DFT results

With LC-ωPBE, we obtain for Al2PSb in R3m (+2.4% biaxial strain in the (0001) plane, other dimensions held) a calculated minimum direct band gap of 5.396 eV.

With HISS, we obtain for CsYIn2Br6 in R3 (on the lattice of CsLaIn2Br6) a wavenumber of the lowest-lying optical phonon at the Brillouin zone centre (negative if imaginary) of 28.58 1/cm.

With BEEF-vdW, we obtain for orthorhombic HfSnO4 in Cmmm, orthorhombic (-0.75% biaxial strain in the (100) plane) a cell volume per atom of 12.6 Å³ per atom.

Calculations on tetragonal CdHg2ZnTe4 in P-4m2, tetragonal (+2% biaxial strain in the (110) plane) with r²SCAN yield an elastic strain energy of 3.568 meV atom⁻¹ and an average in-plane stress (σxx + σyy)/2 (tensile > 0) of 0.837 GPa.

With Stillinger-Weber (force field), we obtain for rhombohedral CdHg4SeTe4 in R3m, rhombohedral (+4.5% biaxial strain in the (11-20) plane) an elastic strain energy of 27.16 meV atom⁻¹ and an average in-plane stress (σxx + σyy)/2 (tensile > 0) of 2.837 GPa.

With LDA, we obtain for tetragonal InSe (indium(II) selenide) in I4/mcm, tetragonal (remark: doubtful: it includes the strain energy of another functional's geometry) an E_form of -0.38 eV per atom. When InSe (R3m) is measured, the formation enthalpy is -118 kJ/mol (at 298 K).

With r²SCAN, we obtain for CdHgZnSe3 in Imm2 a CBM effective mass of 0.06 m0.

With r²SCAN, we obtain for rhombohedral BaLa2Ni in R3m, rhombohedral (remark: without LO-TO splitting) an ω_max(Γ) of 143 1/cm.

Calculations on rhombohedral RbClF2 in R-3m, rhombohedral with SevenNet-l3i5 (machine-learned potential) (remark: doubtful: it relaxed to a cell whose proportions differ from the given one's by over 8%) yield an E_form of -1.68 eV per atom.

With PBEsol+U, we obtain for trigonal RbMoTeO6 in P312, trigonal (remark: doubtful: a missing or small moment may come from starting with too little spin, or none) a calculated band-gap energy of 0.00 eV.

With PBEsol, we obtain for rhombohedral Be2Cd2HgSe5 in R3m, rhombohedral a wavenumber of the lowest-lying optical phonon at the Brillouin zone centre (negative if imaginary) of 16.39 1/cm.

Calculations on tetragonal Li2CdI4 in P-42m, tetragonal (+1.2% biaxial strain in the (001) plane) with r²SCAN yield a low-frequency dielectric constant of 5.6.